Computed values

At the r2SCAN level, tetragonal LiBiGe2O6 in P4/mmm (under 9 GPa) (remark: without LO-TO splitting) shows a highest zone-center phonon of 952 cm⁻¹.

According to LDA, half-Heusler ScNiBi ((001) in-plane biaxial strain of -2.4%) (remark: without LO-TO splitting) has a highest zone-center phonon of 249 cm⁻¹.

At the SevenNet-0 (machine-learned potential) level, monoclinic RuCo2NiSi8 in Cm (remark: doubtful: it relaxed to a cell whose proportions differ from the given one's by over 8%; without LO-TO splitting) shows a highest zone-center phonon of 373 cm⁻¹.

According to PBEsol, cubic AlN in Fm-3m (applied [001]–[110] shear of +1.2%) (remark: doubtful: differences from other cells or methods may come from unequal k-meshes, smearings or other settings; without LO-TO splitting) has a highest zone-center phonon of 467 cm⁻¹. When AlN (F-43m) is measured, the highest zone-centre phonon is 646 cm⁻¹ (film, infrared spectroscopic ellipsometry).

At the vdW-DF level, cubic SrTiO3 (remark: without LO-TO splitting) shows a highest zone-center phonon of 494 cm⁻¹. When it is measured, the highest zone-centre phonon is 546 cm⁻¹ (cubic perovskite, earlier experimental reports).

At the PET-MAD-S 1.6+D3(BJ) (machine-learned potential) level, Ga3AlN4 in P-43m (-0.8% biaxial strain in the (001) plane) (remark: without LO-TO splitting) shows a highest zone-center phonon of 723 cm⁻¹.

According to AM05, L12 LaPb3 in Pm-3m (remark: without LO-TO splitting) has a highest zone-center phonon of 115 cm⁻¹.

According to MACE-MPA-0+D3(BJ) (machine-learned potential), B20 CoSi in P213 (remark: without LO-TO splitting) has a highest zone-center phonon of 441 cm⁻¹. As measured, it has a highest zone-centre phonon of 420 cm⁻¹ (single crystal, infrared reflectivity).

According to PET-OMAD-S (machine-learned potential), monoclinic TaNbN2 in Cm (remark: without LO-TO splitting) has a highest zone-center phonon of 583 cm⁻¹.

According to PET-OMat-S+D3(BJ) (machine-learned potential), rhombohedral Li2TiWO6 in R3 (remark: without LO-TO splitting) has a highest zone-center phonon of 883 cm⁻¹.

At the CHGNet 0.3.0 (machine-learned potential) level, In2NP in P3m1 (remark: without LO-TO splitting) shows a highest zone-center phonon of 368 cm⁻¹.

According to r2SCAN, tetragonal Y2PtZn in P4/mmm ((001) in-plane biaxial strain of +0.5%) (remark: without LO-TO splitting) has a highest zone-center phonon of 188 cm⁻¹.

At the PBE level, SnGe3 in P-3m1 (+4.5% biaxial strain in the (0001) plane) (remark: without LO-TO splitting) shows a highest zone-center phonon of 243 cm⁻¹.

At the PBE level, rock-salt LaS in Fm-3m (remark: without LO-TO splitting) shows a highest zone-center phonon of 252 cm⁻¹.

At the Stillinger-Weber (force field) level, monoclinic Hg5S3Se2 in Cm (remark: without LO-TO splitting) shows a highest zone-center phonon of 344 cm⁻¹.

At the PET-OMat-S+D3(BJ) (machine-learned potential) level, trigonal HgZnS2 in P3m1 ((0001)-plane biaxial strain: -3.6%, cell clamped out of plane) (remark: without LO-TO splitting) shows a highest zone-center phonon of 363 cm⁻¹.